- Sr6Bi3IBr2 in C2/m: PET-OMat-S (machine-learned potential) bulk modulus 19 GPa
- Hf2SnSb3 in P-4m2: PBEsol density of states within about 0.2 eV of the Fermi level 0.348 states/eV per atom, shear modulus (Hill average) 49.06 GPa, Young's modulus (Hill average) 125.9 GPa, elastic constant C11 147.5 GPa, elastic constant C12 91.27 GPa, elastic constant C13 48.47 GPa
- ReSn2S2Se4 in P3m1: rVV10 (remark: without LO-TO splitting) top optical phonon 302 cm-1
- thallium bismuth sulfide in R-3m, P = 0.5 GPa: r2SCAN (remark: doubtful) mean electronic relative permittivity 12.74, mean lattice thermal conductivity at 300 K 1.150 W/(m K), lattice thermal conductivity across the c axis at 300 K 1.279 W/(m K), lattice thermal conductivity along the c axis at 300 K 0.892 W/(m K), mean lattice thermal conductivity at 300 K with a single isotope of each element 1.151 W/(m K), long-wavelength refractive index (mean over directions) 3.570; vs measured: TlBiS2 (R-3m) at ambient pressure: thermal conductivity = 0.875 W/(m K) (300 K)
- dicalcium aluminate in Ima2: r²SCAN0 volume 11.1 Å³/atom
- La2CuZn in R3m: vdW-DF density of states within about 0.2 eV of the Fermi level 1.115 states/eV per atom, mean Fermi velocity 2.752 10⁵ m/s
- NiCoO2 in R-3m, +3.6% isotropic strain within the (0001) plane: r2SCAN volume 9.9 Å³/atom
- TiNi2Ga in P4/mmm: r2SCAN resistivity from phonons at 300 K (in the basal plane) 76.12 μΩ cm, resistivity from phonons at 300 K (along c) 73.85 μΩ cm, electron-phonon coupling constant λ 1.149, electrons' mean free path at 300 K 2.438 nm